formula; symmetry; system; theory; remark; calculated band gap [eV]; measured
wurtzite-stannite Cu₂HgGeS₄; -; -; r²SCAN; -; 0.37; band gap = 1.6 eV (high-temperature orthorhombic)
AuCuSb; F-43m; -; HSE06; -; 0.00; -
InGaN₂; R3m; applied [11-20]–[1-100] shear of +3.6%; HSE06@PBE; -; 1.06; In0.5Ga0.5N (alloy, wurtzite, P63mc): band gap = 1.75 eV (film, 295 K, optical absorption)
Ti4AlC2O; P-6m2; on the lattice of Ti4GaC2O; HSE06; -; 0.00; -
Li₂MgBr₄; Cmmm; uniaxially strained by +1.6% along [010]; GGA-PBEsol; -; 4.52; -
Lu₃AlO₆; Cmc2₁; -; GGA-PBEsol; -; 3.90; -
Ga₂S₂Te; I4₁md; uniaxially strained by -0.5% along [100]; DSH; -; 3.48; -
AgCu₂MnSe₄; P1; -; GGA-PBEsol; -; 0.00; -
ScAgV₂O₇; C2; -; MN12-SX; -; 3.54; -
Ca₂GaO₃Br; P4/nmm; P = 9 GPa; GGA-PBEsol; -; 3.41; -
mercury diiodide; R-3m; -; GW (G₀W₀@r²SCAN); -; 2.07; HgI2 (tetragonal (red), P42/nmc): band gap = 2.1 eV (single crystal)
HfTi₂Ta₂N₅; R-3m; lattice parameters set to HfTi₂Mo₂N₅ values; GGA-PBEsol; -; 0.00; -
C3H9ISn; P21/m; at 1.5 GPa; DD-r²SCANH; -; 6.00; -
Si₅Ge₄Sn; Imm2; P = 6 GPa; GW (G₀W₀@HSE06); -; 0.58; -
TiNi₂Pd; P4/mmm; -; HSE06; -; 0.00; -
dimagnesium silicate; P-3m1; -2.4% biaxial strain in (0001), no Poisson relaxation; HSE06; -; 7.00; unstrained Mg2SiO4 (forsterite, Pnma): band gap = 8.7 eV (300 K, normal-incidence specular reflectance)
C20H12F2N4O4; C2/c; +1% biaxial strain in the (100) plane; RS-DDH; -; 3.68; -
neptunium(III) iodide; P6₃/m; -; HSE06; not the ground state; 2.89; -
Ti2SnSe6; P-31m; +3.6% shear strain between [11-20] and [1-100]; rev-vdW-DF2; -; 0.00; -
SO3; P21/c; +3% biaxial strain in the (001) plane; HSE06+D3(BJ); -; 7.38; -
Rh₃Ni; R-3m; lattice parameters set to Co₃Ni values; PBEsol+DMFT; -; 0.00; -
MoSn2S2Se4; P3m1; -; r²SCAN; -; 0.00; -
Hf₃NbAl₁₂; Im-3m; lattice parameters set to Ti₃NbAl₁₂ values; HSE06; -; 0.00; -
Ni₄Te₃SO₄; I4mm; AFM stacking of FM (110) layers; GGA-PBEsol; -; 0.00; -
Au₂HgSiSe₄; Pmn2₁; -; r²SCANh; -; 1.34; -
C₇H₁₂Cl₆N₆O₆; C2; -; rVV10; -; 3.79; -
Au2Cu; Cmcm; -; mBEEF; -; 0.00; -
HfRhIn₅; P4/mmm; -; HSEsol; -; 0.00; -
PdAgSn6; R-3; -; GGA-PBEsol; -; 0.00; -
Ti3IrPd2Ge2Si; Amm2; -; GGA-PBEsol; -; 0.00; -
RhBiTe; P2₁3; P = 3 GPa; HSEsol; -; 0.39; -
Ba₂CdS₃; Pnma; applied [100]–[001] shear of +1.8%; HSE06@PBE; -; 3.07; -